Calculated properties

DFT (LDA) gives ZrSe2 (zirconium selenide) (P-3m1) (remark: without LO-TO splitting) a highest phonon wavenumber at q = 0 (without LO–TO splitting) of 256 cm⁻¹.

MACE-MPA-0 (machine-learned potential) gives MoGeHf (I4mm) (remark: without LO-TO splitting) a highest phonon wavenumber at q = 0 (without LO–TO splitting) of 200 cm⁻¹.

PBE+D3(BJ) predicts that ordered W0.5Mo0.5SSe (Pm) (+3% uniaxial strain parallel to [100]) (remark: without LO-TO splitting) has a highest phonon wavenumber at q = 0 (without LO–TO splitting) of 421 cm⁻¹.

PET-OMat-S (machine-learned potential) predicts that Y2In3BP6 (Cm) (remark: without LO-TO splitting) has a highest phonon wavenumber at q = 0 (without LO–TO splitting) of 660 cm⁻¹.

DFT-PBE gives Li2O (lithium oxide) (Fm-3m) ((111) in-plane biaxial strain of +1%) (remark: without LO-TO splitting) a highest phonon wavenumber at q = 0 (without LO–TO splitting) of 525 cm⁻¹. Experiment gives unstrained Li2O (antifluorite, Fm-3m) a highest zone-centre phonon of 520 cm⁻¹ (powder, Raman spectroscopy).

PET-OMAD-S (machine-learned potential) gives hcp Ag ((0001) in-plane biaxial strain of -2.4%) (remark: without LO-TO splitting) a highest phonon wavenumber at q = 0 (without LO–TO splitting) of 173 cm⁻¹.

DFT-PBE gives CsLiWO4 (cesium lithium tungsten oxide) (F-43m) (remark: without LO-TO splitting) a highest phonon wavenumber at q = 0 (without LO–TO splitting) of 953 cm⁻¹.

MACE-MPA-0 (machine-learned potential) gives Na2O6IBr (Cm) (remark: without LO-TO splitting) a highest phonon wavenumber at q = 0 (without LO–TO splitting) of 810 cm⁻¹.

optB88-vdW predicts that 1T-HfSe2 (strained +3% in shear between [11-20] and [0001]) (remark: without LO-TO splitting) has a highest phonon wavenumber at q = 0 (without LO–TO splitting) of 219 cm⁻¹.

DFT-PBEsol predicts that ordered In0.75Ga0.25N (P-43m) (remark: without LO-TO splitting) has a highest phonon wavenumber at q = 0 (without LO–TO splitting) of 596 cm⁻¹.

DFT-PBE predicts that WO2Se (P4/mmm) (remark: without LO-TO splitting) has a highest phonon wavenumber at q = 0 (without LO–TO splitting) of 589 cm⁻¹.

PBE+D3(BJ) predicts that alpha-ZrNCl (remark: without LO-TO splitting) has a highest phonon wavenumber at q = 0 (without LO–TO splitting) of 646 cm⁻¹. Experimentally, ZrNCl (R-3m) has a highest zone-centre phonon of 601 cm⁻¹ (Raman scattering).